## hafnium zirconate in Pmmn, #59
PBE results
volume per atom: 11.4 A^3/atom

## CdHgSeTe in R3m, +1% uniaxial strain along [0001]
PBEsol results
volume per atom: 31.6 A^3/atom

## SiGe in Cm, #8, P = 2 GPa
Tersoff (force field) results
volume per atom: 21.9 A^3/atom

## Ni in Cmcm
PET-OMat-S (machine-learned potential) results
volume per atom: 11.3 A^3/atom
expt.: Ni (Fm-3m): volume = 10.94 Å³/atom (293 K, diffraction)

## AgNaNiF4 in I4mm, #107
SevenNet-0 (machine-learned potential) results
volume per atom: 13.9 A^3/atom

## spinel Y2CdS4 in Fd-3m, at 0.5 GPa
r2SCAN+D3(BJ)-ATM results
volume per atom: 25.0 A^3/atom

## lanthanum hexaboride in Pm-3m, #221, P = 8 GPa
PBEsol results
volume per atom: 9.7 A^3/atom
expt.: LaB6 (Pm-3m) at ambient pressure: volume = 10.26 Å³/atom (diffraction)

## Mg3MnO4 in Pm-3m, #221
PBEsol results
volume per atom: 9.7 A^3/atom

## CoPdSi2 in P21, #4, +1.2% axial strain in the [100] direction
PBEsol results
volume per atom: 12.3 A^3/atom

## SnGeSe2 in R-3m, #166, (11-20) biaxial strain, ε = -3%
PET-OMat-S (machine-learned potential) results
volume per atom: 24.3 A^3/atom

## h-BN in P63/mmc
rev-vdW-DF2 results
volume per atom: 9.0 A^3/atom
expt.: volume = 9.04 Å³/atom (diffraction)

## tantalum disilicide in Fddd, #70
PET-MAD-S 1.6 (machine-learned potential) results
volume per atom: 14.3 A^3/atom
expt.: TaSi2 (P6422): volume = 14.47 Å³/atom (diffraction)

## vacancy-ordered double perovskite rubidium hexachlorotellurate(IV)
r2SCAN results
volume per atom: 30.2 A^3/atom
expt.: volume = 29.77 Å³/atom (diffraction)

## carborundum in P-6m2, #187
PBEsol results
volume per atom: 9.0 A^3/atom
expt.: SiC (R3m): volume = 10.35 Å³/atom (diffraction)

## Mg2SSe in P3m1, #156
PET-OMat-S (machine-learned potential) results
volume per atom: 25.0 A^3/atom

## HgBe7S6Te2 in P3m1
PBEsol results
volume per atom: 17.3 A^3/atom

## InB2N3 in Cmc21, #36
r2SCAN results
volume per atom: 8.3 A^3/atom

## magnesium hafnate in I4/mcm, #140
LDA results
volume per atom: 11.8 A^3/atom

## NbMnB in Fmmm, #69
PET-OMat-S (machine-learned potential) results
volume per atom: 11.6 A^3/atom

## Cd3InScO6 in R3m, #160, P = 10 GPa
PBEsol results
volume per atom: 13.6 A^3/atom

## Mo3Re7 in P3m1, #156, P = 10 GPa
PBEsol results
volume per atom: 14.5 A^3/atom

## TiIr3O8 in C2/m, #12
PBEsol results
volume per atom: 10.5 A^3/atom

## cubic spinel zinc aluminum sulfide
vdW-DF-cx results
volume per atom: 18.2 A^3/atom
expt.: volume = 17.88 Å³/atom (diffraction)

## crednerite (CuMnO2), -0.75% axial strain in the [010] direction
SevenNet-l3i5 (machine-learned potential) results
volume per atom: 12.1 A^3/atom
expt.: unstrained CuMnO2 (C2/m): volume = 11.38 Å³/atom (diffraction)